DFT results

1. orthorhombic Ag₂Se (space group P2₁2₁2₁, No. 19), sulfur replacing selenium (SSe), 1 in 8: B3LYP (remark: doubtful) calculated widest gap near the Fermi level 0.521 eV, calculated gap between filled and empty levels 0.521 eV [observed: undoped Ag2Se (P212121): band gap 0.2 eV (polycrystal)]
2. hexagonal ordered W₀.₅Mo₀.₅Se₂ (space group P6̄m2, No. 187), neutral antisite tungsten on the molybdenum sublattice (WMo), 24-atom cell: GFN1-xTB (tight binding) calculated widest gap near the Fermi level 1.156 eV, calculated gap between filled and empty levels 1.156 eV [observed: W0.5Mo0.5Se2 (monolayer, P63/mmc): optical gap 1.57 eV (monolayer, 300 K, photoluminescence)]
3. monoclinic ordered Cd₀.₂₅Mg₀.₅Zn₀.₂₅O (space group Pm, No. 6), neutral cadmium self-interstitial (Cdᵢ), 32-atom cell: HSE06@PBE calculated widest gap near the Fermi level 1.562 eV, calculated gap between filled and empty levels 1.562 eV
4. orthorhombic Al₆P₂AsSb₃ (space group Pmm2, No. 25), neutral antisite aluminum on the phosphorus sublattice (AlP) (site 2 of 2), 24-atom cell: DFT (LDA) (remark: doubtful: the moment doesn't fit the electron count, so bands are partly filled on this k-mesh) calculated widest gap near the Fermi level 0.623 eV, calculated gap between filled and empty levels 0.000 eV
5. trigonal GaAl₂As₃ (space group P3m1, No. 156), neutral arsenic-site vacancy (VAs) (next to 3 Al and 1 Ga), 24-atom cell: B3LYP (remark: doubtful) calculated widest gap near the Fermi level 0.583 eV, net spin moment of the cell 0.500 μB, largest spin moment on one atom 0.037 μB
6. anatase HfO₂: HSE06@PBE calculated widest gap near the Fermi level 6.246 eV, calculated gap between filled and empty levels 6.246 eV [observed: HfO2 (phase not stated): band gap 5.8 eV]
7. inverse spinel MgGa₂O₄ (space group Imma, No. 74), neutral hydrogen interstitial (Hᵢ), 28-atom cell: DFT-PBEsol calculated widest gap near the Fermi level 2.482 eV, calculated gap between filled and empty levels 0.000 eV
8. monoclinic CdSnO₃ (space group C2/m, No. 12): HSE06@PBE calculated widest gap near the Fermi level 2.240 eV, calculated gap between filled and empty levels 2.240 eV [observed: CdSnO3 (Pnma): band gap 3.0 eV (powder)]
9. Sn3GeSi2N8 (space group C2), In substituting for Si, 1 in 4: B3LYP (remark: doubtful) calculated widest gap near the Fermi level 1.439 eV, net spin moment of the cell 0.500 μB, largest spin moment on one atom 0.151 μB
10. monoclinic AlBN₂ (space group Cm, No. 8), neutral oxygen interstitial (Oᵢ), 32-atom cell: rev-vdW-DF2 calculated widest gap near the Fermi level 2.187 eV, calculated gap between filled and empty levels 2.187 eV
11. triclinic Bi₂Sb₄Se₂Te₇ (space group P1, No. 1), neutral tellurium-site vacancy (VTe) (site 2 of 7), 30-atom cell: PBEsol+D3(BJ) calculated widest gap near the Fermi level 0.285 eV, calculated gap between filled and empty levels 0.285 eV
12. monoclinic Al₇PAs₆ (space group Cm, No. 8), germanium replacing aluminum (GeAl) (site 1 of 4), 1 in 14: DFT-PBE calculated widest gap near the Fermi level 0.848 eV, calculated gap between filled and empty levels 0.000 eV
13. triclinic ordered GaSe₀.₈₇₅S₀.₁₂₅ (space group P1, No. 1): optB86b-vdW calculated widest gap near the Fermi level 0.760 eV, calculated gap between filled and empty levels 0.760 eV
14. trigonal Sn₂GeSeTe₂ (space group P3m1, No. 156): DFT-HSE06 calculated widest gap near the Fermi level 0.619 eV, calculated gap between filled and empty levels 0.619 eV
15. trigonal ordered In₀.₂₅Ga₀.₇₅Te₀.₅Se₀.₅ (space group P3m1, No. 156), neutral tellurium-site vacancy (VTe) (site 1 of 2), 32-atom cell: DFT-HSE06 calculated widest gap near the Fermi level 0.423 eV, calculated gap between filled and empty levels 0.409 eV
16. trigonal ordered WS₀.₅Se₁.₅ (space group P3m1, No. 156), arsenic replacing sulfur (AsS), 1 in 4: DFT-r2SCAN calculated widest gap near the Fermi level 0.613 eV, calculated gap between filled and empty levels 0.000 eV
17. NaZnAs (space group P4/nmm), neutral Zn vacancy, 24-atom cell: revPBE+D3(BJ) calculated widest gap near the Fermi level 0.633 eV, calculated gap between filled and empty levels 0.000 eV
18. trigonal TiSnS₃Se (space group P3m1, No. 156), under +1.6% of biaxial strain in the (0001) plane: r²SCAN+D3(BJ)-ATM (remark: doubtful: the cell's symmetry or starting geometry may have kept it from a lower structure) calculated widest gap near the Fermi level 0.302 eV, calculated gap between filled and empty levels 0.302 eV
19. rhombohedral ordered Sc₀.₇₅Al₀.₂₅N (space group R3̄m, No. 166), neutral nitrogen-site vacancy (VN) (next to 6 Sc), 32-atom cell: DFT-r2SCAN calculated widest gap near the Fermi level 0.349 eV, calculated gap between filled and empty levels 0.000 eV
20. cotunnite (PbCl2) (space group Pnma), neutral Pb vacancy, 24-atom cell: PBE0 calculated widest gap near the Fermi level 4.115 eV, calculated gap between filled and empty levels 4.115 eV [observed: PbCl2 (Pnma): band gap 4.86 eV (probably a direct gap, at an unstated temperature, from optical spectra, on microcrystals embedded in NaCl)]
21. tetragonal ordered Mg₀.₅Zn₀.₅F₂ (space group P4̄2₁m, No. 113), antimony replacing zinc (SbZn), 1 in 4: DFT-PBE calculated widest gap near the Fermi level 3.290 eV, calculated gap between filled and empty levels 0.352 eV
22. cubic Cu₂O (space group Pn3̄m, No. 224), manganese replacing copper (MnCu), 1 in 16: DFT-PBEsol calculated widest gap near the Fermi level 0.271 eV, calculated gap between filled and empty levels 0.000 eV [observed: undoped Cu2O (cuprite, Pn-3m): band gap 2.17 eV]
23. In2AlP3 (space group P3m1), Mg substituting for In (site 1 of 2), 1 in 8: DFT-r2SCAN calculated widest gap near the Fermi level 1.710 eV, calculated gap between filled and empty levels 0.000 eV
24. tetragonal ordered Mg₀.₅Zn₀.₅O (space group P4̄m2, No. 115), nitrogen replacing oxygen (NO), 1 in 16: HSE06@PBE (remark: doubtful) calculated widest gap near the Fermi level 1.905 eV [observed: Mg0.5Zn0.5O (alloy, P63mc): band gap 4.5 eV (film)]